Calculated properties

Experimentally, Fe2LuO4 (R-3m) has a net moment of 0.414 μB/atom (a saturated moment, from the magnetisation).
Task: estimate the HSEsol result for Fe2LuO4 (R-3m, rhombohedral) (remark: in its own antiferromagnetic order).
Answer: magnetization M 0.00 μB/atom

In the lab, Fe2Y (Fd-3m) shows a saturation moment per atom of 1 μB (10 K, saturation magnetisation).
Q: What does LAK give for C15 Fe2Y (Fd-3m, cubic)?
A: The magnetization M is 1.25 μB/atom.

Q: What does rev-vdW-DF2 give for Co3O4 (cobaltosic oxide) (Fd-3m, cubic) (remark: in its own antiferromagnetic order)?
A: The magnetization M is 0.00 μB/atom.

As measured, NiGd (Cmcm) has a saturation moment per atom of 3.6 μB (orthorhombic CrB type, earlier magnetization measurement).
Task: estimate the HSE06 hybrid DFT result for NiGd (Cmcm, orthorhombic).
Answer: magnetization M 3.71 μB/atom